First-principles data

GGA-PBEsol predicts that trigonal Ba3SrTa2O9 [P-3m1] has an atomic volume of 15 Å³ per atom. As measured, Ba3SrTa2O9 (P63/mmc) has a volume of 16.34 Å³/atom (diffraction).
GGA-PBEsol gives AlB2-type BaGa2 a ρ0 × λ (∥ c) of 36.19 10⁻¹⁶ Ω m².
r²SCAN predicts that monoclinic Y6AlGaSe4 [C2/m] (+1.5% equibiaxial strain in (001)) has a cell length a of 7.190 Å, a lattice constant b of 12.95 Å, a unit-cell edge length c of 7.018 Å, a D_calc of 5.177 g/cm³, a mean nearest-neighbour (NN) spacing of 2.917 Å and a shortest Al–X distance (X in the first shell) of 2.945 Å.
GGA-PBEsol predicts that rhombohedral SrMgCuGa [R3m] (remark: doubtful) has a mean Fermi speed of 4.936 10⁵ m/s.
DFT-LDA gives triclinic BaGa2SiSe6 [P1] an atomic volume of 25 Å³ per atom.
GGA-PBEsol gives hexagonal CuSnAs [P63mc] an atomic volume of 22 Å³ per atom.
GGA-PBEsol gives orthorhombic CaAl2S4 [Cccm] (remark: without LO-TO splitting) a maximum zone-center phonon frequency (no LO-TO splitting) of 514 cm⁻¹.
GGA-PBEsol gives monoclinic Sr2Lu2Cu2Se3S3 [Cm] (-1.5% uniaxial strain parallel to [010]) a min. optical phonon freq. at Γ (imag. as negative) of 49.40 cm⁻¹.
AM05 predicts that B2 CoAl [Pm-3m] (+3% equibiaxial strain in (111)) has a min. optical phonon freq. at Γ (imag. as negative) of 297.9 cm⁻¹.
MACE-MPA-0 (machine-learned potential) gives rhombohedral CuTe [R3m] an atomic volume of 22 Å³ per atom. As measured, CuTe (Pmmn) has a volume of 22.45 Å³/atom (diffraction).
PET-OMat-S (machine-learned potential) predicts that In4GaPAs4 [R3m] (+1.5% biaxial strain in the (0001) plane) has an atomic volume of 28 Å³ per atom.
GGA-PBEsol predicts that monoclinic Si3C2 [Cm] (remark: without LO-TO splitting) has a maximum zone-center phonon frequency (no LO-TO splitting) of 979 cm⁻¹.
PET-OMat-S+D3(BJ) (machine-learned potential) predicts that orthorhombic CuSiO3 [Pmma] (remark: not the ground state) has a min. optical phonon freq. at Γ (imag. as negative) of 72.81 cm⁻¹.
CHGNet 0.3.0 (machine-learned potential) gives orthorhombic ordered Mg0.5Zn0.5Te [Pmc21] (+2.4% (100) biaxial strain, out-of-plane dimension fixed) an elastic strain energy of 9.088 meV/atom and an average of the two in-plane principal stresses (tension taken as positive) of 1.839 GPa.
r²SCAN predicts that tetragonal Hf2GeN4 [I-42d] (-1.2% uniaxial strain parallel to [001]) (remark: without LO-TO splitting) has a maximum zone-center phonon frequency (no LO-TO splitting) of 800 cm⁻¹.
DFT-LDA predicts that cubic Cu3AsSe4 [P-43m] (under 0.5 GPa) has a near-Fermi-level density of states (DOS, window half-width ≈ 0.2 eV) of 0.421 states/eV per atom.
r2SCAN+SOC predicts that BaLaIr2Ge2 [P4mm] has a calculated bandgap of 0.0 eV.
MACE-MPA-0 (machine-learned potential) gives orthorhombic CoCu [Amm2] a formation energy from the elements of 0.2 eV atom⁻¹.
GGA-PBEsol gives orthorhombic HfTiTa6Si4 [Amm2] a near-Fermi-level density of states (DOS, window half-width ≈ 0.4 eV) of 0.586 states/eV per atom, a G_Hill of 125.9 GPa, an E_Hill of 314.0 GPa, a highest Γ-point phonon frequency of the simulation cell of 437.1 cm⁻¹, a mixing energy relative to HfTa3Si2 and TiTa3Si2 in the Fmm2 structure of 0.442 meV/atom and a Hill-averaged Poisson ratio of 0.247.
r2SCAN+D3(BJ) predicts that 1T-HfS2 (+0.75% uniaxial strain parallel to [11-20]) has an atomic volume of 22 Å³ per atom.
r²SCAN gives BaTiAs2O8 [P-3] a formation energy from the elements of -2.3 eV atom⁻¹.
GGA-PBEsol predicts that tetragonal Co2NiCdN [P4/mmm] (lattice fixed to that of Co2NiZnN) has a near-Fermi-level density of states (DOS, window half-width ≈ 0.2 eV) of 0.931 states/eV per atom, a spin polarization near the Fermi level of -2.85 % and a maximum local spin moment of 0.488 μ_B.
r²SCAN predicts that tetragonal ScRh2NiB [P4/mmm] (-3% equibiaxial strain in (110)) has a cell length a of 4.097 Å, a unit-cell edge length c of 3.741 Å, a D_calc of 8.484 g/cm³, a mean nearest-neighbour (NN) spacing of 2.122 Å, a shortest B–X distance (X in the first shell) of 1.871 Å and a maximum first-shell bond length around boron of 2.048 Å.
r²SCAN gives monoclinic Pb2Sn3HgTe6 [Cm] (remark: without LO-TO splitting) a maximum zone-center phonon frequency (no LO-TO splitting) of 114 cm⁻¹.
GGA-PBEsol predicts that tetragonal LuScIn2 [P4/mmm] has a near-Fermi-level density of states (DOS, window half-width ≈ 0.4 eV) of 0.798 states/eV per atom, a highest Γ-point phonon frequency of the simulation cell of 213.4 cm⁻¹ and a mixing energy relative to ScIn and LuIn in the P4/mmm structure of 7.021 meV/atom.
PET-MAD-S 1.6 (machine-learned potential) gives hexagonal TiCoSi [P-62m] (uniaxial [11-20] strain of +2.4%, laterally clamped) an elastic strain energy of 6.185 meV/atom and a uniaxial stress (+ tensile, − compressive) of 6.404 GPa.
HSE predicts that InGa3Al2Sb6 [Cm] has a cell length a of 22.86 Å, a lattice constant b of 4.395 Å, a unit-cell edge length c of 7.613 Å, a D_calc of 5.104 g/cm³, a mean nearest-neighbour (NN) spacing of 2.671 Å and a lattice parameter β (conventional cell) of 109.4 deg.
vdW-DF-cx predicts that monoclinic WOBr2I2 [C2/m] (remark: without LO-TO splitting) has a maximum zone-center phonon frequency (no LO-TO splitting) of 571 cm⁻¹.
PET-OMat-S (machine-learned potential) gives tetragonal ordered AlP0.8As0.2 [I-4] (under 1 GPa) an orientation-averaged phonon thermal conductivity at room temperature of 40.10 W/(m K), a lattice thermal conductivity κ⊥ (normal to c) at room temperature of 40.51 W/(m K), a lattice thermal conductivity in the c direction at room temperature of 39.28 W/(m K) and a κl,avg (300 K, no isotope scattering) of 40.10 W/(m K).
GGA-PBEsol predicts that rhombohedral Ga7P2Bi4Sb [R3m] has an atomic volume of 28 Å³ per atom.
GGA-PBEsol predicts that rhombohedral W2TiSi2C5 [R3m] (+3% uniaxial strain parallel to [0001]) (remark: without LO-TO splitting) has a maximum zone-center phonon frequency (no LO-TO splitting) of 774 cm⁻¹.
PET-OMat-S (machine-learned potential) predicts that Mg2Zr2Li [I4/mmm] (remark: doubtful: it relaxed to a cell whose proportions differ from the given one's by over 8%; without LO-TO splitting) has a maximum zone-center phonon frequency (no LO-TO splitting) of 405 cm⁻¹.